Computed values

When K2Ca(CO3)2 [R-3m] is calculated with r2SCAN meta-GGA, the elastic constant C33 is 54.4 GPa, the elastic constant C44 is 13.6 GPa and the elastic constant C66 is 44.0 GPa. When fluorite CeO2 is calculated with rVV10, the TO phonon at Γ is 265 cm⁻¹. When CeO2 (Fm-3m) is measured, the zone-centre TO phonon is 274 cm⁻¹ (fluorite). When the Co-Fe-Ga compound Co2FeGa [Fm-3m] is calculated with r2SCAN meta-GGA, the cohesive energy is 4.49 eV per atom. When calcite-type VBO3 is calculated with revPBE, the formation energy is -2.16 eV/atom. We ran HSE06 hybrid DFT on rock-salt EuTe and found that its spin moment of Eu is 6.96 μB. Experiment gives it an ordered moment of 6.94 μB (NaCl type, for Eu, extrapolated to 0 K). We ran DFT (PBEsol) on perovskite KTaO3 and found that its bulk modulus is 203 GPa. Measurements on it find a bulk modulus of 235 GPa (cubic perovskite, adiabatic). When pyrophanite (MnTiO3) is calculated with r2SCAN+rVV10 (remark: in its own antiferromagnetic order), the net magnetic moment is 0.00 μB/atom. We ran G0W0 from r2SCAN+U on pyrite-type MnSe2 (structure relaxed at the r²SCAN level) and found that its calculated band gap is 1.90 eV. When L21 Fe2MnSi is calculated with PET-OMATPES (a learned potential that was trained on r2SCAN), at its own relaxed structure and not DFT's, the volume is 10.7 Å³/atom. When it is measured, the volume is 10.92 Å³/atom (diffraction). We ran DFT-LDA on rock-salt CaS [Fm-3m] and found that its calculated least direct gap is 2.84 eV. As measured, it has a smallest direct gap of 5.34 eV (NaCl structure, 2 K, at X). When chalcopyrite CdSiAs2 [I-42d] is calculated with OFR2, the formation energy is -0.16 eV/atom. Experiment gives it a formation enthalpy of -74.5 kJ/mol. We ran revTPSS on the Ta-Pt compound TaPt3 [P21/m] and found that its lattice constant a is 4.868 Å, its lattice constant b is 5.534 Å, its lattice constant c is 9.272 Å and its cell angle β is 100.63 degrees. We ran HSE06 hybrid DFT on orthorhombic GdMnO3 and found that its net magnetic moment is 0.60 μB/atom. We ran revPBE on orthorhombic LiCuVO4 (remark: it relaxed far from the starting structure) and found that its volume is 12.8 Å³/atom. In the lab, it shows a volume of 10.29 Å³/atom (diffraction). When KB3O5 [P21/c] is calculated with LAK, the lattice constant a is 9.246 Å, the lattice constant b is 6.640 Å, the lattice constant c is 21.072 Å and the cell angle β is 94.65 degrees. When HoPO4 [I41/amd] is calculated with LAK, the lattice constant a is 6.890 Å and the lattice constant c is 6.036 Å. As measured, it has a = 6.891, c = 6.031 Å (zircon). We ran LAK on rock-salt CaO (remark: without LO-TO splitting) and found that its highest zone-center phonon frequency is 284 cm-1. Experiment gives CaO (Fm-3m) a highest zone-centre phonon of 295 cm⁻¹ (infrared dielectric response). We ran PBE+D3 on the lithium zinc tin selenide Li2ZnSnSe4 [Pc] and found that its volume is 24.1 Å³/atom. In experiments on Li2ZnSnSe4 (Pc), the volume is 24.45 Å³/atom (296 K, diffraction). We ran HSE06+D3 on LaCuOS [P4/nmm] and found that its formation energy is -2.29 eV/atom. We ran DFT (PBE) on the cobalt phosphide CoP3 [Im-3] and found that its volume is 14.4 Å³/atom. Measurements on it find a volume of 14.33 Å³/atom (diffraction). When MnP-type NiSi [Pnma] is calculated with RPBE, the volume is 12.5 Å³/atom. In experiments on it, the volume is 12.09 Å³/atom (diffraction). We ran PET-OMATPES (a learned potential that was trained on r2SCAN), at its own relaxed structure and not DFT's on C15 CaAl2 [Fd-3m] and found that its volume is 21.2 Å³/atom. In experiments on it, the volume is 21.49 Å³/atom (diffraction). We ran optB88-vdW on Bi12SiO20 [I23] and found that its lattice constant a is 10.179 Å. In experiments on it, a = 10.104 Å (cubic, 296 K). We ran BLYP on ScAu [Pm-3m] and found that its formation energy is -0.89 eV/atom. As measured, it has a formation enthalpy of -152 kJ/mol. When the dysprosium vanadium oxide DyVO4 [I41/amd] is calculated with PBE+D3, the isotropic shear modulus is 50.7 GPa, the isotropic Young's modulus is 136 GPa, the isotropic Poisson's ratio is 0.336, the elastic constant C11 is 252 GPa, the elastic constant C12 is 48.7 GPa and the elastic constant C13 is 85.8 GPa. In the lab, it shows a C11 of 242 GPa and a C12 of 50 GPa (tetragonal I4_1/amd, 298 K, Brillouin scattering). We ran OFR2 on TlCr5Se8 [C2/m] (remark: in its own antiferromagnetic order) and found that its net magnetic moment is 0.00 μB/atom. When rock-salt LaS [Fm-3m] is calculated with optB86b-vdW, the lattice constant a is 5.845 Å. Experimentally, it has a = 5.854 Å. We ran G0W0 from HSE06 on Hg7InS6Cl5 [P-1] (structure from r2SCAN with the rVV10 vdW correction) and found that its calculated least direct gap is 3.07 eV. We ran LAK on BN [F-43m] and found that its formation energy is -1.22 eV/atom. In experiments on BN (F-43m), the formation enthalpy is -266.1 kJ/mol (cubic (c-BN), 298 K). We ran optB86b-vdW on the barium ruthenium oxide Ba4Ru3O10 [Cmce] and found that its elastic constant C33 is 165 GPa, its elastic constant C44 is 49.1 GPa and its elastic constant C66 is 43.3 GPa. We ran RPBE on AlB2-type NbB2 [P6/mmm] and found that its volume is 9.4 Å³/atom. We ran revPBE on rock-salt EuS [Fm-3m] and found that its formation energy is -2.10 eV/atom. Experiment gives it a formation enthalpy of -106.7 kcal/mol (298 K).